Within PET-OMat-S (machine-learned potential), a sheet of SrPbPI is found to have a lowest zone-centre optic mode frequency (negative when imaginary) of 48.53 cm-1.

trigonal CuSnAl2S5 (space group P3m1, trigonal) was studied in LDA, where its DOS near E_F (about ±0.2 eV) equals 0.314 states/eV per atom.

trigonal Al3P2As (space group P3m1, trigonal) was studied in PET-OMat-S (machine-learned potential), where its bulk elastic modulus equals 77 GPa.

Within MACE-MPA-0 (machine-learned potential), orthorhombic Pd2InAl3 (space group Fmm2, orthorhombic) (+1% biaxial strain in the (100) plane) is found to have a V/N of 17 Å³ per atom.

tetragonal MnCoPd3Pt3 (space group P-4m2, tetragonal) was studied in LDA, where its total magnetic moment per atom equals 0.9 Bohr magnetons per atom.

FeIr3Sn4 (space group R3) was studied in GGA-PBEsol (remark: not the ground state), where its lattice constant a equals 7.268 angstrom, its c equals 8.870 angstrom, its density ρ equals 13.59 g/cm^3, its average nearest-neighbor distance ⟨d_NN⟩ equals 2.672 angstrom, its shortest Ir–neighbor distance in the first coordination shell equals 2.670 angstrom and its longest Ir bond length in the first coordination shell equals 3.177 angstrom.

When ScN (Fm-3m) is measured, the band gap is 0.9 eV. rock-salt ScN (space group Fm-3m) was studied in r2SCAN+SOC, where its computed bandgap equals 0.3 eV.

Within GGA-PBEsol, monoclinic CuAlW2O8 (space group C2/c, monoclinic) is found to have a heat of formation of -2.2 eV/atom.

In the lab, GeO2 (P42/mnm) at ambient pressure shows a volume of 9.22 Å³/atom (diffraction). Within PET-OMat-S (machine-learned potential), rutile GeO2 (space group P42/mnm) (at 5 GPa) is found to have a V/N of 10 Å³ per atom.

cubic Y3PbC (space group Pm-3m, cubic) was studied in r²SCAN, where its DOS near E_F (about ±0.2 eV) equals 0.451 states/eV per atom.

Within r²SCAN, HfW (space group Pm-3m) (+2.4% biaxial strain in the (110) plane) is found to have a DOS near E_F (about ±0.2 eV) of 1.575 states/eV per atom, an average v_F of 4.915 10⁵ m/s, an energy difference ΔE with respect to the unstrained lattice of 16.02 meV/atom and a mean in-plane stress σ_∥ (positive = tensile) of 5.198 GPa.

tetragonal WTi2 (space group I4/mmm, tetragonal) (+1.5% biaxial strain in the (001) plane) was studied in PET-OMAD-S (machine-learned potential), where its energy difference ΔE with respect to the unstrained lattice equals 2.349 meV/atom and its mean in-plane stress σ_∥ (positive = tensile) equals 1.513 GPa.

PbSi2CGe2 (space group P3m1) was studied in GGA-PBEsol (remark: doubtful: the cells may differ in a second way, such as a distortion that only some of them made, so their differences needn't come from the stated change), where its DOS near E_F (about ±0.2 eV) equals 0.325 states/eV per atom.

Within r²SCAN, tetragonal silver monoxide (space group P42/mmc, tetragonal) (+1.6% biaxial strain in the (001) plane) is found to have a DOS near E_F (about ±0.2 eV) of 0.420 states/eV per atom, an average v_F of 3.707 10⁵ m/s, an energy difference ΔE with respect to the unstrained lattice of 2.243 meV/atom and a mean in-plane stress σ_∥ (positive = tensile) of 1.788 GPa.

Within GGA-PBE, rhombohedral GeSi3 (space group R3m, rhombohedral) (+1.5% biaxial strain in the (0001) plane) is found to have a computed bandgap of 0.5 eV.

Within AM05, hexagonal molybdenum monophosphide (+3.38% shear strain between [1-100] and [11-20]) is found to have a DOS near E_F (about ±0.2 eV) of 0.380 states/eV per atom, an average v_F of 6.358 10⁵ m/s, an energy difference ΔE with respect to the unstrained lattice of 5.885 meV/atom and a shearing stress (τ) of 3.938 GPa.

Within PET-OMat-S (machine-learned potential), tetragonal Sc2ZnPb (space group P4/mmm, tetragonal) is found to have a V/N of 22 Å³ per atom.

trigonal Ag2InSn (space group P3m1, trigonal) (-2% biaxial strain in the (0001) plane) was studied in r²SCAN (remark: doubtful), where its DOS near E_F (about ±0.2 eV) equals 0.290 states/eV per atom.

trigonal ZrNb2MoN4 (space group P-3m1, trigonal) was studied in LDA (remark: doubtful: it includes the strain energy of another functional's geometry), where its heat of formation equals -1.5 eV/atom.

La7Ni3 (space group P63mc) (+2% biaxial strain in the (10-10) plane) was studied in WC, where its DOS near E_F (about ±0.4 eV) equals 1.173 states/eV per atom.

rhombohedral InGaNAs (space group R3m, rhombohedral) (-1% biaxial strain in the (0001) plane) was studied in GGA-PBE, where its relative change in the (0001) interplanar spacing equals 0.553 %.

Within r²SCAN, Zn2CrMn2O8 (space group Pmn21) is found to have a total magnetic moment per atom of 0.6 Bohr magnetons per atom.

Within PET-MAD-S 1.6 (machine-learned potential), tetragonal Ca4ZnBi (space group P4mm, tetragonal) is found to have a Hill-averaged shear modulus G_H of 17.91 GPa, a modulus of elasticity (Hill average) of 44.10 GPa, a single-crystal elastic constant C11 of 40.48 GPa, a single-crystal elastic constant C12 of 17.44 GPa, a single-crystal elastic constant C13 of 17.99 GPa and a single-crystal elastic constant C33 of 63.16 GPa.

Within GGA-PBEsol, monoclinic Ge15Si (space group Pm, monoclinic) (at 1 GPa) is found to have a longest Si bond length in the first coordination shell of 2.421 angstrom and a volume change of -1.371 %.